At the PBE level, cubic gold dioxide [#227] (keeping the CuO₂ lattice) shows a calculated band gap of 0.00 eV. According to LDA, hexagonal Ta1 Te4 W1 [#187] has a density of states within about 0.2 eV of the Fermi energy of 0.540 states/eV per atom. At the r2SCAN+rVV10 level, trigonal Mo1 S3 Se1 Ta1 [#156] (keeping the MoReS₃Se lattice) shows a density of states within about 0.2 eV of the Fermi energy of 0.388 states/eV per atom. According to LDA, tetragonal Ag9 Au1 In2 [#123] ((100)-plane biaxial strain: +2.4%, cell clamped out of plane) (remark: doubtful) has a density of states within about 0.4 eV of the Fermi energy of 0.260 states/eV per atom. According to AM05, cubic copper(II) selenide [#216] has a single-crystal elastic constant C44 of 16.96 GPa, a Poisson's ratio (Voigt–Reuss–Hill average) of 0.434, an aggregate compressional wave velocity VP of 3.921 km s⁻¹, a polycrystalline shear wave velocity of 1.339 km s⁻¹ and an elastic Debye temperature θD of 167.4 K. According to HSE06@PBE, trigonal Ge2 In2 O5 [#164] has a calculated min. direct gap of 1.307 eV. At the PET-OMat-S (machine-learned potential) level, a two-dimensional structure of Bi2 Ge1 Se2 Te2 shows a formation energy from the elements of -0.25 eV/atom. At the PBEsol level, rutile-type beryllium fluoride [#136] (remark: doubtful: it includes the strain energy of another functional's geometry) shows a total-energy difference E − E_P3121 of 247.4 meV/atom. According to PET-OMat-S (machine-learned potential), beta-strontium disilicide has an elastic Debye temperature θD of 370.3 K. Experiment gives SrSi2 (P4332) a Debye temperature of 380 K (polycrystal, from elastic constants, quoted from Hashimoto et al.). At the PET-MAD-S 1.6 (machine-learned potential) level, tetragonal Ba2 Nb1 O6 Zr1 [#123] (-4.5% uniaxial strain parallel to [001]) shows a strain energy per atom of 30.35 meV/atom and a uniaxial stress σ (positive in tension) of -16.22 GPa. According to WC, hexagonal C2 Hf1 W3 [#194] (-1% (0001) biaxial strain) has an atomic volume of 13.1 A^3/atom. According to PBE, rhombohedral O6 Se1 Tl6 [#148] (keeping the Tl₆TeO₆ lattice) has an average electron effective mass of 0.44 m_0. At the PBE level, GaNbO4 [Pmc21] shows a mass per unit volume of 4.940 g/cm^3, an average nearest-neighbor distance of 1.943 Å, a lattice constant a of 3.031 Å, a unit-cell edge length b of 5.026 Å, a c lattice constant of 10.00 Å and an average nearest-neighbor distance at the 6-coordinate Nb site of 2.000 Å. At the PET-OMat-S (machine-learned potential) level, cubic Au1 In3 [#225] (remark: without LO-TO splitting) shows a maximum zone-center phonon frequency (no LO-TO splitting) of 76 cm^-1. At the PBEsol level, monoclinic C2 Ta1 W1 [#12] ((001)-plane biaxial strain: -2.25%, cell clamped out of plane) shows a density of states within about 0.2 eV of the Fermi energy of 0.339 states/eV per atom, a strain energy per atom of 31.38 meV/atom and a ⟨σ∥⟩ (tension positive) of -22.23 GPa. At the MS2 level, aluminum nitride shows a calculated min. direct gap of 4.551 eV. Experiment gives it a band gap of 5.9 eV.